Crystal	Symmetry	System	Functional	Remark	Result	experiment
Cu3PS4	Pc	-	DFT-PBE	doubtful: it includes the strain energy of another functional's geometry	energy relative to the ordered Pmn21 structure 111.4 meV/atom	-
CuBr	P4/nmm	on the lattice of CuI	optB88-vdW	-	theoretical minimum direct band gap 1.254 eV	unstrained CuBr (F-43m): band gap 3.08 eV
cubic AlB3P4	P-43m, no. 215	ε = +1.5% along [111], all other strain components zero	DFT-PBE	-	theoretical band gap Eg 0.85 eV	-
Nb2WMoS8	P3m1	+3% biaxial strain in the (0001) plane	DFT-PBEsol	doubtful	average DOS within approximately ±0.4 eV of the Fermi level 0.369 states/eV per atom	-
defect chalcopyrite mercury gallium sulfide	-	-1% uniaxial deformation along [001]	DFT-PBEsol	-	atomic volume 22.1 Å3/atom	unstrained HgGa2S4 (I-4): volume 22.21 Å³/atom (diffraction)
orthorhombic Sn3C2Ge	Imm2, no. 44	-	PET-OMat-S (machine-learned potential)	-	atomic volume 20.1 Å3/atom	-
layered perovskite MoSr2O4	-	+1.2% uniaxial deformation along [110]	PET-MAD-S 1.6 (machine-learned potential)	-	atomic volume 14.1 Å3/atom	-
rhombohedral TaLaO2S2	R-3m, no. 166	-	DFT-PBE	-	harmonic mean of the directional hole effective masses 0.881 m₀	-
trigonal AlGa2In3N6	P3m1, no. 156	+0.5% uniaxial deformation along [0001]	GFN1-xTB (tight binding)	-	atomic volume 15.0 Å3/atom	-
wurtzite cadmium(II) selenide	-	(0001) plane strained biaxially by +1.2%	PET-OMAD-S (machine-learned potential)	without LO-TO splitting	highest phonon wavenumber at q = 0 (without LO–TO splitting) 182 cm^-1	-
α-trisilicon tetranitride	-	shear strain of +1.8% between the [0001] and [1-100] directions	PBE0@PBE	-	theoretical minimum direct band gap 6.838 eV	unstrained Si3N4 (P31c): optical gap 5.6 eV (powder, diffuse reflectance edge)
ZrSeS	-	two-dimensional crystal	HSE06@PBE	-	IP 6.46 eV	-